Computed values

According to r2SCAN, the wurtzite cadmium(II) sulfide(11-20) surface (10.3 Å thick) has an IP of 6.32 eV. When CdS (P63mc) is measured, the ionisation energy is 7.26 eV (photoemission).
At the r2SCAN level, the (001) surface of FeTaO4 (space group P21/c) (7.6 Å film) (remark: not the ground state) shows an IP of 6.15 eV.
According to r2SCAN, a 2D sheet of Ga8Se5Te2S has an IP of 5.90 eV.
According to PBE0@PBE, the (11-20) surface of CaCN2 (space group R-3m) (7.4 Å film) has an IP of 5.73 eV.
According to PBE0@PBE, a 2D sheet of SnSSe (space group C2/m, no. 12) (2 ML) has an IP of 7.03 eV.
At the PBE level, the Pb4SnSe5(100) surface (space group I4/mmm, no. 139) (4.4 Å thick) shows an IP of 4.70 eV.
According to r2SCAN+D3(BJ), the aluminium nitride(110) surface (space group F-43m, no. 216) (15.5 Å thick) has an IP of 5.84 eV. When AlN (P63mc) is measured, the ionisation energy is 9.5 eV (air-exposed epitaxial film, unchanged after sputter and anneal, synchrotron ARUPS).
At the LDA level, the ordered Ga0.6Al0.4As(100) surface (space group Imm2, no. 44) (8.1 Å thick) shows an IP of 5.24 eV.